Simulation summary

| Compound | Space group | Case | Theory | Remark | Result | expt. |
|---|---|---|---|---|---|---|
| In2Ga3Al3N8 | Pm | -3% biaxial strain in the (001) plane | mBJ | - | direction-averaged hole mass m_h (harmonic mean) 0.828 m_0 | - |
| Ni | Fm-3m | AFM, alternating (001) planes | DFT-PBEsol | - | largest atomic spin magnetic moment 0.000 μB; energy with respect to the ferromagnetically initialized state 52.31 meV per Ni atom | Ni (Fm-3m): ordered moment = 0.62 μB (for Ni, neutron scattering) |
| TaIrCo2 | P4/mmm | - | r2SCAN+rVV10 | - | formation energy -0.31 eV per atom | - |
| SnCSi2O8 | Pmmm | - | r2SCAN+rVV10 | doubtful: it includes the strain energy of another functional's geometry | formation energy -1.49 eV per atom | - |
| NiTiSi4 | R-3m | -1% [11-20] uniaxial strain | DFT-PBEsol | - | electronic DOS in a window of about ±0.2 eV centered on the Fermi energy 0.341 states/eV per atom; energy relative to the unstrained structure 0.713 meV per atom; σ_uniaxial (tensile > 0) -1.581 GPa | - |
| Ba2TiSnO6 | Fm-3m | -1.2% biaxial strain in the (001) plane | DFT-PBEsol | - | theoretical smallest direct gap 3.146 eV | - |
| ReMo2WS8 | Pmm2 | - | PBE+D3(BJ) | - | V/N 17.2 Å3/atom | - |
| Tl2O | - | two-dimensional crystal | HSE06@PBE | - | theoretical bandgap energy 1.47 eV | - |
| Al2PAs | R3m | biaxially strained by +0.75% in the (0001) plane | MACE-MPA-0 (machine-learned potential) | - | energy relative to the unstrained structure 1.366 meV per atom; half-trace of the in-plane stress tensor (compression negative) 1.318 GPa | - |
| AlB3N4 | Imm2 | pressurized to 4.5 GPa | revPBE+D3 | - | V/N 8.9 Å3/atom | - |
| Al2GaNP2 | P3m1 | - | PET-MAD-S 1.6 (machine-learned potential) | - | formation energy -0.58 eV per atom | - |
| V2HfC2Si | P3m1 | - | MACE-MPA-0 (machine-learned potential) | - | V/N 12.0 Å3/atom | - |
| PtCs2Br6 | Fm-3m | using the Cs2PtCl6 cell parameters | DFT (r2SCAN) | - | minimum optical phonon frequency ω_min at the Γ point (imaginary modes negative) 55.20 1/cm; average electronic part of the relative permittivity 4.219; n_avg (long-wavelength limit, mean over directions) 2.054; linear birefringence (e-ray index minus o-ray index) 0.000 | unstrained PtCs2Br6 (Fm-3m): refractive index = 1.972 (powder, at 589 nm, grain immersion in white light) |
| BiIn | F-43m | - | MS2 | - | V/N 37.6 Å3/atom | BiIn (P4/nmm): volume = 29.88 Å³/atom (diffraction) |
| B4 MgS | - | - | DFT (r2SCAN) | - | V/N 22.7 Å3/atom | MgS (Fm-3m): volume = 17.61 Å³/atom (diffraction) |
| TaS2 | - | two-dimensional crystal, +2.4% in-plane biaxial strain | DFT (r2SCAN) | - | E_vac − E_F 6.12 eV | - |